Calculated properties

We ran r2SCAN meta-GGA on cubic CsGe (No. 218) and found that its volume per atom is 40.7 Å^3/atom. When CsGe (P-43n) is measured, the volume is 39.77 Å³/atom (296 K, diffraction).
We ran r2SCAN meta-GGA on tetragonal O$_2$Pb (No. 87) and found that its volume per atom is 17.7 Å^3/atom. As measured, O2Pb (P42/mnm) has a volume of 13.88 Å³/atom (diffraction).